SnP2O6 (Cc) / r2SCAN / phonon cutoff frequency 1331 1/cm / maximum ωLO(Γ) 1330 1/cm / phonon band center 494 1/cm / θD (from mean phonon frequency) 948 K / largest phonon DOS gap 115 1/cm / zero-point vibrational energy 91.9 meV atom⁻¹
Ca6GaN5 (P63/mcm) / r2SCAN / phonon cutoff frequency 729 1/cm / maximum ωLO(Γ) 716 1/cm / phonon band center 288 1/cm / θD (from mean phonon frequency) 553 K / largest phonon DOS gap 112 1/cm / zero-point vibrational energy 53.6 meV atom⁻¹
La2YAgS5 (Cmc21) / r2SCAN / phonon cutoff frequency 339 1/cm / maximum ωLO(Γ) 339 1/cm / phonon band center 171 1/cm / θD (from mean phonon frequency) 329 K / largest phonon DOS gap 0 1/cm / zero-point vibrational energy 31.8 meV atom⁻¹
PaOBr3 (C2/m) / r2SCAN+rVV10 / phonon cutoff frequency 642 1/cm / phonon band center 164 1/cm / θD (from mean phonon frequency) 315 K / largest phonon DOS gap 39 1/cm / zero-point vibrational energy 30.6 meV atom⁻¹ / isochoric specific heat capacity (298 K) 0.236 kJ/(kg K)
YAg3P2S8 (C2/c) / r2SCAN / phonon cutoff frequency 586 1/cm / maximum ωLO(Γ) 585 1/cm / phonon band center 222 1/cm / θD (from mean phonon frequency) 425 K / largest phonon DOS gap 105 1/cm / zero-point vibrational energy 41.2 meV atom⁻¹
NiMn2O6 (P-31m) / r2SCAN+U (remark: may be too low, without LO-TO splitting) / phonon cutoff frequency 680 1/cm
Mg3WN4 (Pmn21) / r2SCAN / phonon cutoff frequency 929 1/cm / phonon band center 425 1/cm / θD (from mean phonon frequency) 815 K / largest phonon DOS gap 127 1/cm / zero-point vibrational energy 79.0 meV atom⁻¹ / isochoric specific heat capacity (298 K) 0.448 kJ/(kg K)
Na5OsO6 (C2/m) / r2SCAN (remark: may be too low, without LO-TO splitting) / phonon cutoff frequency 737 1/cm
orthorhombic scandium tungstate / r2SCAN / phonon cutoff frequency 1031 1/cm / phonon band center 384 1/cm / θD (from mean phonon frequency) 736 K / largest phonon DOS gap 400 1/cm / zero-point vibrational energy 71.3 meV atom⁻¹ / isochoric specific heat capacity (298 K) 0.377 kJ/(kg K)
YZnSn2 (P4/nmm) / r2SCAN / phonon cutoff frequency 193 1/cm / phonon band center 113 1/cm / θD (from mean phonon frequency) 216 K / largest phonon DOS gap 0 1/cm / zero-point vibrational energy 21.0 meV atom⁻¹ / isochoric specific heat capacity (298 K) 0.248 kJ/(kg K)
LaPdSb2 (P4/nmm) / r2SCAN+rVV10 / phonon cutoff frequency 173 1/cm
BaSbO2Cl (Cmcm) / r2SCAN / phonon cutoff frequency 621 1/cm / maximum ωLO(Γ) 621 1/cm / phonon band center 237 1/cm / θD (from mean phonon frequency) 455 K / largest phonon DOS gap 0 1/cm / zero-point vibrational energy 44.1 meV atom⁻¹
CuIn2S4 (I-4) / r2SCAN / phonon cutoff frequency 318 1/cm / phonon band center 186 1/cm / θD (from mean phonon frequency) 357 K / largest phonon DOS gap 87 1/cm / zero-point vibrational energy 34.6 meV atom⁻¹ / isochoric specific heat capacity (298 K) 0.381 kJ/(kg K)
SbO(AsO4) (C2/c) / r2SCAN / phonon cutoff frequency 962 1/cm / maximum ωLO(Γ) 962 1/cm / phonon band center 423 1/cm / θD (from mean phonon frequency) 812 K / largest phonon DOS gap 167 1/cm / zero-point vibrational energy 78.7 meV atom⁻¹
Bi3IrO7 (Cmcm) / r2SCAN (remark: has imaginary modes; may be too low, without LO-TO splitting) / phonon cutoff frequency 677 1/cm
BaFe(SeO4)2 (P-1) / r2SCAN+U / phonon cutoff frequency 907 1/cm / maximum ωLO(Γ) 902 1/cm / phonon band center 371 1/cm / θD (from mean phonon frequency) 711 K / largest phonon DOS gap 338 1/cm / zero-point vibrational energy 68.9 meV atom⁻¹
Y2CuAuO4 (P-6m2) / r2SCAN / phonon cutoff frequency 729 1/cm / maximum ωLO(Γ) 729 1/cm / phonon band center 292 1/cm / θD (from mean phonon frequency) 560 K / largest phonon DOS gap 89 1/cm / zero-point vibrational energy 54.3 meV atom⁻¹
CaCrF5 (C2/c) / r2SCAN+U / phonon cutoff frequency 705 1/cm / maximum ωLO(Γ) 705 1/cm / phonon band center 293 1/cm / θD (from mean phonon frequency) 561 K / largest phonon DOS gap 7 1/cm / zero-point vibrational energy 54.4 meV atom⁻¹
NiAs-type CrSb (P63/mmc) / r2SCAN / phonon cutoff frequency 248 1/cm / phonon band center 162 1/cm / θD (from mean phonon frequency) 311 K / largest phonon DOS gap 28 1/cm / zero-point vibrational energy 30.2 meV atom⁻¹ / isochoric specific heat capacity (298 K) 0.271 kJ/(kg K) [measured: Debye temperature = 318 K (single crystal, calorimetric, T^3 term of low-temperature specific heat)]
Ag2GaBS4 (I-4) / r2SCAN / phonon cutoff frequency 632 1/cm / maximum ωLO(Γ) 629 1/cm / phonon band center 250 1/cm / θD (from mean phonon frequency) 480 K / largest phonon DOS gap 153 1/cm / zero-point vibrational energy 46.5 meV atom⁻¹
β-magnesium molybdate / r2SCAN / phonon cutoff frequency 1026 1/cm / maximum ωLO(Γ) 1025 1/cm / phonon band center 400 1/cm / θD (from mean phonon frequency) 766 K / largest phonon DOS gap 235 1/cm / zero-point vibrational energy 74.3 meV atom⁻¹
perovskite-type YRh3B (Pm-3m) / r2SCAN / phonon cutoff frequency 640 1/cm / phonon band center 233 1/cm / θD (from mean phonon frequency) 447 K / largest phonon DOS gap 240 1/cm / zero-point vibrational energy 43.4 meV atom⁻¹ / isochoric specific heat capacity (298 K) 0.267 kJ/(kg K)
Na3BO3 (trisodium orthoborate) (P21/c) / r2SCAN / phonon cutoff frequency 1313 1/cm / maximum ωLO(Γ) 1313 1/cm / phonon band center 406 1/cm / θD (from mean phonon frequency) 779 K / largest phonon DOS gap 288 1/cm / zero-point vibrational energy 75.5 meV atom⁻¹
MgMn2SnO6 (R3) / r2SCAN+U / phonon cutoff frequency 642 1/cm / phonon band center 368 1/cm / θD (from mean phonon frequency) 706 K / largest phonon DOS gap 17 1/cm / zero-point vibrational energy 68.5 meV atom⁻¹ / isochoric specific heat capacity (298 K) 0.543 kJ/(kg K)
ScNbO4 (C2/m) / r2SCAN / phonon cutoff frequency 997 1/cm / maximum ωLO(Γ) 997 1/cm / phonon band center 378 1/cm / θD (from mean phonon frequency) 726 K / largest phonon DOS gap 0 1/cm / zero-point vibrational energy 70.4 meV atom⁻¹
kagome Fe3Sn2 / r2SCAN / phonon cutoff frequency 266 1/cm / phonon band center 158 1/cm / θD (from mean phonon frequency) 303 K / largest phonon DOS gap 0 1/cm / zero-point vibrational energy 29.4 meV atom⁻¹ / isochoric specific heat capacity (298 K) 0.292 kJ/(kg K)
stannite CZGeSe (I-42m) / r2SCAN (remark: may be too low, without LO-TO splitting) / phonon cutoff frequency 277 1/cm
Bi3PtO7 (C2221) / r2SCAN (remark: has imaginary modes; may be too low, without LO-TO splitting) / phonon cutoff frequency 665 1/cm
TaVO4 (P21/c) / r2SCAN+U / phonon cutoff frequency 877 1/cm / phonon band center 375 1/cm / θD (from mean phonon frequency) 720 K / largest phonon DOS gap 0 1/cm / zero-point vibrational energy 69.8 meV atom⁻¹ / isochoric specific heat capacity (298 K) 0.379 kJ/(kg K)
TlPrTe2 (R-3m) / r2SCAN+rVV10 / phonon cutoff frequency 160 1/cm / maximum ωLO(Γ) 160 1/cm / phonon band center 80 1/cm / θD (from mean phonon frequency) 154 K / largest phonon DOS gap 0 1/cm / zero-point vibrational energy 15.0 meV atom⁻¹
zinc orthosilicate-II / r2SCAN / phonon cutoff frequency 991 1/cm / maximum ωLO(Γ) 991 1/cm / phonon band center 425 1/cm / θD (from mean phonon frequency) 816 K / largest phonon DOS gap 211 1/cm / zero-point vibrational energy 79.1 meV atom⁻¹ [measured: Zn2SiO4 (willemite, R-3): Debye temperature = 815 K (298 K, calorimetric, effective value from room-temperature heat capacity)]
4H-barium manganese trioxide (P63/mmc) / r2SCAN+U / phonon cutoff frequency 718 1/cm / phonon band center 335 1/cm / θD (from mean phonon frequency) 643 K / largest phonon DOS gap 45 1/cm / zero-point vibrational energy 62.4 meV atom⁻¹ / isochoric specific heat capacity (298 K) 0.408 kJ/(kg K) [measured: BaMnO3 (15R hexagonal perovskite, R-3m): Debye temperature = 358 K (ceramic, calorimetric, relaxation calorimetry)]